Simulation summary

Calculations on Sr2PdAlGa2 (space group P-6m2) with r²SCAN yield a volume per atom of 25.7 Å3/atom.

With HSE, we obtain for AgInTe2 (space group I-42d) (-2.4% biaxial strain in the (100) plane) a volume per atom of 33.6 Å3/atom. Experimentally, unstrained AgInTe2 (I-42d) has a volume of 33.02 Å³/atom (diffraction).

Calculations on Si2I (space group R-3m) with DFT-LDA yield a volume per atom of 25.6 Å3/atom.

With r²SCAN+rVV10, we obtain for Sr3Sc2O6 (space group I4/mmm) (-1.2% biaxial strain in the (001) plane) a volume per atom of 14.6 Å3/atom.

With DFT-LDA, we obtain for CaMgBiI (space group R-3m) a volume per atom of 32.5 Å3/atom.

With r²SCAN, we obtain for AgCu2AsS4 (space group I-42m) a volume per atom of 19.4 Å3/atom.

With MACE-MPA-0 (machine-learned potential), we obtain for Ta8MnMo (space group P-1) (external pressure of 7.5 GPa) a volume per atom of 16.7 Å3/atom.

With HSE, we obtain for Cu2CaGeTe4 (space group I-42m) a volume per atom of 30.6 Å3/atom.

With GGA-PBEsol, we obtain for ordered Si0.5Ge0.5 (space group Pmma) a volume per atom of 21.3 Å3/atom.

With GGA-PBEsol, we obtain for CaZnOS (space group P63mc) (ε_[11-20] = +1.5%, uniaxial) a volume per atom of 17.0 Å3/atom.

Calculations on PdAg3N (space group Pm-3m) with SevenNet-l3i5 (machine-learned potential) yield a volume per atom of 15.6 Å3/atom.

With DFT-LDA, we obtain for Mg2GaSi (space group Amm2) (ε_[100] = -1.5%, uniaxial) a volume per atom of 18.3 Å3/atom.

With r²SCAN, we obtain for α-WO3 (space group P4/ncc) (ε_[110] = +1.5%, uniaxial) a volume per atom of 13.8 Å3/atom. Measurements on unstrained WO3 (P4/ncc) find a volume of 13.74 Å³/atom (diffraction).

With r²SCAN+D3(BJ), we obtain for Sr2Zn3Ge (space group Pmm2) a volume per atom of 24.5 Å3/atom.

With rev-vdW-DF2, we obtain for YNiB2 (space group Amm2) (external pressure of 4 GPa) a volume per atom of 13.1 Å3/atom.

With GGA-PBEsol, we obtain for ordered Mg0.25Hg0.75Se (space group P-43m) a volume per atom of 28.3 Å3/atom.